{"compound": "InAl4P5", "space_group": "R3m", "method": "hybrid DFT (HSE06)", "volume [Å³ per atom]": 21.5}
{"compound": "orthorhombic Nb₄Pt", "space_group": "Fmmm", "method": "PET-OMat-S (machine-learned potential)", "volume [Å³ per atom]": 17.7}
{"compound": "tetragonal HfW₂VC₄", "space_group": "P4/mmm", "method": "DFT-PBEsol", "volume [Å³ per atom]": 10.3}
{"compound": "tetragonal CdGa₂O₄", "space_group": "P4̄2m", "system": "-1.2% biaxial strain in the (001) plane", "method": "GFN1-xTB (tight binding)", "volume [Å³ per atom]": 14.8}
{"compound": "triclinic NS₂O", "space_group": "P1̄", "system": "at 2 GPa", "method": "rVV10", "volume [Å³ per atom]": 16.4}
{"compound": "tetragonal BaO2", "space_group": "I4/mmm", "system": "+0.75% uniaxial strain along [001]", "observed": "unstrained BaO2 (I4/mmm): volume 16.33 Å³/atom (diffraction)", "method": "DFT-PBEsol", "volume [Å³ per atom]": 16.1}
{"compound": "γ''-NbNi₃", "system": "-0.5% uniaxial strain along [110]", "observed": "unstrained NbNi3 (I4/mmm): volume 12.14 Å³/atom (diffraction)", "method": "DFT (LDA)", "volume [Å³ per atom]": 11.7}
{"compound": "rock-salt HgSe", "space_group": "Fm-3m", "observed": "HgSe (F-43m): volume 28.07 Å³/atom (diffraction)", "method": "SevenNet-0 (machine-learned potential)", "volume [Å³ per atom]": 24.7}
{"compound": "Rh2Ni3", "space_group": "Immm", "system": "-0.5% biaxial strain in the (100) plane", "method": "hybrid DFT (HSE06)", "volume [Å³ per atom]": 12.5}
{"compound": "monoclinic In₂TeSSe", "space_group": "Cc", "method": "PBEsol+D3(BJ)", "remark": "doubtful: it relaxed to a cell whose proportions differ from the given one's by over 8%", "volume [Å³ per atom]": 30.6}
{"compound": "tetragonal AgGaSn₂", "space_group": "P4/mmm", "method": "hybrid DFT (HSE06)", "volume [Å³ per atom]": 22.6}
{"compound": "trigonal MnNiPdSe₆", "space_group": "P312", "method": "rev-vdW-DF2", "remark": "not the ground state", "volume [Å³ per atom]": 19.3}
{"compound": "tetragonal ordered InP₀.₅Sb₀.₅", "space_group": "I4̄2d", "method": "hybrid DFT (HSE06)", "volume [Å³ per atom]": 30.0}
{"compound": "trigonal BaSrPd₂P₂", "space_group": "P3̄m1", "method": "DFT-PBEsol", "volume [Å³ per atom]": 22.5}
{"compound": "Hf3TiC4", "space_group": "P4/mmm", "method": "PET-MAD-S 1.6 (machine-learned potential)", "volume [Å³ per atom]": 12.0}
{"compound": "orthorhombic Cu₄TiTe₂S₂", "space_group": "Fmm2", "method": "PET-OMAD-S (machine-learned potential)", "volume [Å³ per atom]": 19.7}
{"compound": "rhombohedral CsRb₂BiF₆", "space_group": "R3", "system": "-0.5% biaxial strain in the (0001) plane", "method": "DFT (r2SCAN)", "volume [Å³ per atom]": 23.3}
{"compound": "CaSr3S4", "space_group": "P4/mmm", "method": "SevenNet-l3i5 (machine-learned potential)", "volume [Å³ per atom]": 26.8}
{"compound": "tetragonal ScRhPt₂", "space_group": "P4/mmm", "method": "DFT-PBEsol", "volume [Å³ per atom]": 15.1}
{"compound": "WZrMo2S8", "space_group": "P-6m2", "method": "rev-vdW-DF2", "volume [Å³ per atom]": 19.0}
{"compound": "Cs2PtH6", "space_group": "Fm-3m", "method": "mBEEF", "volume [Å³ per atom]": 20.9}
{"compound": "K2AuCl4", "space_group": "P4/mmm", "method": "DFT (r2SCAN)", "volume [Å³ per atom]": 29.6}
{"compound": "tetragonal MgIr₂In", "space_group": "P4/mmm", "method": "DFT-PBEsol", "volume [Å³ per atom]": 15.6}
{"compound": "orthorhombic NdRh₂Pt₃", "space_group": "Cmmm", "method": "PET-OMat-S (machine-learned potential)", "volume [Å³ per atom]": 18.2}
{"compound": "trigonal Nb₂Os", "space_group": "P3̄m1", "method": "HSE12s", "volume [Å³ per atom]": 16.2}
{"compound": "hexagonal TaZrCN", "space_group": "P6₃mc", "method": "r²SCAN+SOC", "volume [Å³ per atom]": 11.9}
{"compound": "tetragonal LaZr₂Ir₂", "space_group": "I4/mmm", "method": "vdW-DF2", "volume [Å³ per atom]": 24.5}
{"compound": "Sr2PdAgN", "space_group": "P4/mmm", "method": "PET-OMAD-S (machine-learned potential)", "volume [Å³ per atom]": 21.8}
{"compound": "tetragonal Ta₃AuZn₂", "space_group": "P4/mmm", "method": "rVV10", "volume [Å³ per atom]": 16.8}
{"compound": "hexagonal Ba₂InAuAs₂", "space_group": "P6̄m2", "method": "DFT (r2SCAN)", "volume [Å³ per atom]": 29.8}
{"compound": "rhombohedral LuCoF₆", "space_group": "R3̄", "method": "PET-OMat-S (machine-learned potential)", "volume [Å³ per atom]": 15.7}
{"compound": "rhombohedral RbKPtH₂", "space_group": "R3m", "method": "DFT-PBEsol", "volume [Å³ per atom]": 26.0}